Calculated properties

Calculations on Nb2SeS in Pmm2, #25 ((4+4) SL) with PBEsol yield an enthalpy of formation of -0.86 eV atom⁻¹. Calculations on RhCaGeN in P4/nmm, #129 with PBEsol yield a V/N of 16.3 Å^3/atom. Calculations on rock-salt ZnO with PBEsol yield a V/N of 9.7 Å^3/atom. Experiment gives ZnO (P63mc) a volume of 11.90 Å³/atom (298 K, diffraction). With LDA, we obtain for PbFeNbLi in F-43m, #216 a hole conductivity effective mass (directional harmonic mean) of 0.928 m0. Calculations on Al4Au3SrBaAs in P-4m2, #115 ((2+2) SL) with PBEsol yield an electronic density of states near the Fermi level (within about 0.4 eV) of 0.479 states/eV per atom. Calculations on ZnSiP2 in R3m, #160 with HSE06 (remark: doubtful) yield a theoretical bandgap of 0.23 eV. When ZnSiP2 (chalcopyrite, I-42d) is measured, the band gap is 2.07 eV (298 K, pseudodirect, possibly indirect). With r²SCAN+SOC, we obtain for Ta3Rh in Pm-3n an electronic density of states near the Fermi level (within about 0.4 eV) of 0.599 states/eV per atom. Calculations on cubic CaF2 with PBEsol yield a V/N of 13.3 Å^3/atom. Measurements on CaF2 (Fm-3m) find a volume of 13.50 Å³/atom (100 K, diffraction). Calculations on W6CrV in Pmmn, #59 ((2+2) SL) with r2SCAN yield a density ρ of 16.59 g/cc, an average nearest-neighbor distance of 2.678 Å, a cell length a of 3.117 Å, a b-axis length of 4.411 Å, a lattice parameter c of 17.56 Å and an average bond length from V to its 8 closest atoms of 2.699 Å. Calculations on MoCoAs2 in P6_3/mmc, #194 with rSCAN (remark: doubtful: it includes the strain energy of another functional's geometry) yield an enthalpy of formation of -0.29 eV atom⁻¹. Calculations on AlCo4Mn2Ge in P4/mmm, #123 ((1+1) SL) with PET-OMat-S (machine-learned potential) yield a shear modulus (VRH average) of 104.5 GPa, an E_Hill of 270.2 GPa, a ν_VRH of 0.293, a v_L (polycrystal) of 6.705 km s⁻¹, a shear sound speed (polycrystalline) of 3.628 km s⁻¹ and a Debye temperature from elastic wave velocities of 531.9 K. With PBEsol, we obtain for Ga2HgAgO4 in P-6m2, #187 an enthalpy of formation of -1.28 eV atom⁻¹. Calculations on ZnNi2IrSc2Hf2 in R-3m, #166 ((2+2) SL) with MACE-MPA-0 (machine-learned potential) yield an enthalpy of formation of -0.59 eV atom⁻¹. With PET-OMat-S (machine-learned potential), we obtain for CsScCdS3 in Cmcm a bulk modulus B_0 of 27 GPa. With HSE06+D3(BJ), we obtain for 3R-NbS2 a theoretical bandgap of 0.00 eV. Experiment gives NbS2 (P63/mmc) a band gap of 0 eV (a metal, no gap). With vdW-DF, we obtain for Ag3Cu3Ba4 in P2/m, #10 ((1+1) SL) (remark: doubtful: it includes the strain energy of another functional's geometry) an enthalpy of formation of -0.25 eV atom⁻¹. With BEEF-vdW, we obtain for MnB2 in P6/mmm, #191 (remark: not the ground state) an enthalpy of formation of -0.31 eV atom⁻¹. In experiments on MnB2 (P6/mmm), the formation enthalpy is -0.325 eV/atom (hexagonal, 298.15 K). With PET-OMat-S (machine-learned potential), we obtain for IrFe2Co2Ni in P21 (2 + 2 superlattice) a shear modulus (VRH average) of 66.86 GPa, an E_Hill of 172.4 GPa, a ν_VRH of 0.289, a v_L (polycrystal) of 4.478 km s⁻¹, a shear sound speed (polycrystalline) of 2.438 km s⁻¹ and a Debye temperature from elastic wave velocities of 355.4 K. Calculations on Ni2BiSb in Amm2 with PET-OMat-S (machine-learned potential) yield a Debye temperature from elastic wave velocities of 216.2 K. Calculations on TiGeO4 in P2_1, #4 ((2+2) SL) with r2SCAN (remark: doubtful) yield a V/N of 17.7 Å^3/atom. Calculations on PtCo2 in Pnma, #62 with r2SCAN (remark: doubtful: it includes the strain energy of another functional's geometry) yield an enthalpy of formation of -0.10 eV atom⁻¹. With BEEF-vdW, we obtain for CoTi2Sb in P2_1/m, #11 (remark: doubtful: it includes the strain energy of another functional's geometry) an enthalpy of formation of -0.34 eV atom⁻¹. With PBEsol, we obtain for W2CoNi in I4/mmm a density ρ of 15.68 g/cc, an average nearest-neighbor distance of 2.624 Å, a cell length a of 3.734 Å, a lattice parameter c of 7.372 Å and an average bond length from W to its 12 closest atoms of 2.629 Å. Calculations on Ti4GeC2P in P-6m2, #187 with r2SCAN yield a cell length a of 3.144 Å, a lattice parameter c of 12.15 Å, a density ρ of 5.094 g/cc, an average nearest-neighbor distance of 2.264 Å and an average bond length from C to its 6 closest atoms of 2.152 Å.